Calculated properties

Compound, Space group, expt., Functional, Remark, Volume [Å³ per atom]
ZrO2, P42/nmc, volume = 11.16 Å³/atom (diffraction), RPBE, -, 11.9
paraelectric SbSI, -, volume = 29.73 Å³/atom (diffraction), optB86b-vdW, -, 29.7
Na2In2GeSe6, Cc, "volume = 28.33 Å³/atom (293 K, diffraction)", HSE06+D3, -, 27.0
Sr3Cu2Sc2O5S2, I4/mmm, volume = 15.42 Å³/atom (diffraction), DFT-r2SCAN, -, 15.3
NaFeO2, Pna21, volume = 13.60 Å³/atom (diffraction), B3LYP, -, 13.9
GaF3, R-3c, "volume = 11.77 Å³/atom (293 K, diffraction)", revPBE, -, 13.2
Ti2CS, P63/mmc, volume = 12.49 Å³/atom (diffraction), AM05, -, 12.1
rocksalt SrS, -, volume = 27.26 Å³/atom (diffraction), DFT-PBE, -, 27.8
L12 NbRh3, -, volume = 14.43 Å³/atom (diffraction), BEEF-vdW, -, 14.9
AsSeI, P21/c, volume = 30.09 Å³/atom (diffraction), DFT-r2SCAN, -, 32.7
CrB, Cmcm, volume = 8.55 Å³/atom (diffraction), AM05, -, 8.1
ScAlO3 perovskite, Pnma, volume = 9.30 Å³/atom (diffraction), revPBE+D3, -, 9.3
antifluorite Li2O, -, volume = 8.26 Å³/atom (diffraction), HSEsol, -, 7.8
BaSnS2, P21/c, volume = 28.57 Å³/atom (diffraction), DFT-PBEsol, -, 28.1
TlBiS2, R-3m, "volume = 26.59 Å³/atom (295 K, diffraction)", B3LYP, -, 29.0
cubic spinel Ge3N4, -, -, B3LYP, -, 10.1
β-SrCN2, -, "volume = 17.12 Å³/atom (293 K, diffraction)", vdW-DF-cx, -, 17.0
Rb5Li6B11O22, C2, "volume = 12.34 Å³/atom (153 K, diffraction)", vdW-DF3-opt2, -, 12.3
chalcopyrite MgSiP2, I-42d, volume = 20.65 Å³/atom (diffraction), optB88-vdW, -, 21.1
ZrPd, Cmcm, -, revTPSS, -, 18.5
L12 ErPt3, -, volume = 16.63 Å³/atom (diffraction), revPBE, -, 17.5
LuNiSi3, Cmmm, -, optB88-vdW, -, 16.0
delafossite CoPdO2, R-3m, -, DFT-r2SCAN, -, 10.2
413 MAX phase AlTi4N3, -, volume = 11.33 Å³/atom (diffraction), LAK, -, 11.5
BiSbTeSe2, R3m, -, BLYP, it relaxed far from the starting structure, 49.2
CrCl2, Pnnm, volume = 23.00 Å³/atom (diffraction), revTPSS, -, 23.5
NaAsSe2, Pbca, volume = 26.13 Å³/atom (diffraction), r²SCAN+rVV10, -, 25.8
YGG (Y3Ga5O12), -, volume = 11.55 Å³/atom (diffraction), DFT-PBE, -, 11.9
C15 LaPt2, Fd-3m, volume = 19.43 Å³/atom (diffraction), AM05, -, 19.3
rocksalt NbC, Fm-3m, volume = 11.16 Å³/atom (diffraction), RPBE, -, 11.4
BeAl6O10, P21/c, -, DFT-PBEsol, -, 8.7
Li3Al2, R-3m, -, "MACE-MPA-0 (a learned potential that was trained on PBE), at its own relaxed structure and not DFT's", -, 15.9